Calculated properties

Bi₂Pd₄Ca in P4₂/mnm was studied in DFT (r2SCAN), where its theoretical band gap equals 0.00 eV.
CuScMg₂ (100) in I4/mmm (11.1-Å-thick slab) was studied in DFT (PBEsol), where its theoretical band gap equals 0.00 eV.
The (0001) surface of Cu3In in P63/mmc (10.7 Å film) was studied in hybrid DFT (HSE06), where its theoretical band gap equals 0.00 eV.
Within MS-PBEl, a 2D sheet of AuPS₂ in Pm (number of layers: 2) is found to have a theoretical band gap of 0.93 eV.
VCo₂Si₂ in I4/mmm was studied in MS-PBEl, where its theoretical band gap equals 0.00 eV.
Within DFT (LDA), Sr₄SeTe₃ in Cmmm is found to have a theoretical band gap of 1.65 eV.
A 2D sheet of PdPtTe₃Se in P3m1 (1 ML) was studied in HSE06+D3(BJ), where its theoretical band gap equals 0.00 eV.
V₂Ti₃N₄ (001) in C2/m (12.4-Å-thick slab) was studied in hybrid DFT (HSE06), where its theoretical band gap equals 0.00 eV.
A (0001) film of Mn3Fe (about 12 Å thick ({0001} on the underlying hexagonal axes), with Co for the outermost Fe) was studied in HISS, where its theoretical band gap equals 0.00 eV.
Within hybrid DFT (HSE06), the (001) surface of TlZnCl3 in C2/m (19.4 Å film) (remark: doubtful: the cell may not be fully relaxed) is found to have a theoretical band gap of 5.22 eV.
GaIrZr₄ in I422 was studied in hybrid DFT (HSE06), where its theoretical band gap equals 0.00 eV.
HgCd₃SeTe₃ (010) in Cm (9.1-Å-thick slab) was studied in DFT (PBEsol), where its theoretical band gap equals 1.12 eV.
InAg₃Mg₂ (010) in Cmmm (20.8-Å-thick slab) was studied in DFT (r2SCAN), where its theoretical band gap equals 0.00 eV.
Within HSE12, CuAg₄ (101) in I4/m (10.0-Å-thick slab) is found to have a theoretical band gap of 0.00 eV.
Sr₂Pd₂Au₂As₂BiSb in Imma was studied in hybrid DFT (HSE06), where its theoretical band gap equals 0.00 eV.
Cu₂USi₂ in I4/mmm was studied in PBEsol+SOC, where its theoretical band gap equals 0.00 eV. Experiment gives it a band gap of 0 eV (a metal, no gap).
AlCu₄Sc₅ in P4/mmm was studied in DFT (LDA), where its theoretical band gap equals 0.00 eV.
Ru₅NbSi₄ (101) in P4/mmm (8.6-Å-thick slab) was studied in hybrid DFT (HSE06), where its theoretical band gap equals 0.00 eV.
MgSnPbSe₃ in C2 was studied in rev-vdW-DF2, where its theoretical band gap equals 0.34 eV.
Within HISS, SnPbSe₂ (100) in P4/nmm (4.4-Å-thick slab) is found to have a theoretical band gap of 2.02 eV.
Cs₃H₂F (001) in Immm (19.6-Å-thick slab) was studied in HISS+SOC, where its theoretical band gap equals 3.29 eV.
A (100) film of Mg3Hf2TiN6 (about 13 Å thick (on the ordered crystal's own axes)) was studied in DFT (r2SCAN), where its theoretical band gap equals 1.34 eV.
Within hybrid DFT (HSE06), Zr₅HfPb₂O₁₄ in Pm is found to have a theoretical band gap of 4.25 eV.
A (110) film of Fe4PtNi (about 8 Å thick (on the ordered crystal's own axes), with Co for the outermost Fe) was studied in HSEsol, where its theoretical band gap equals 0.00 eV.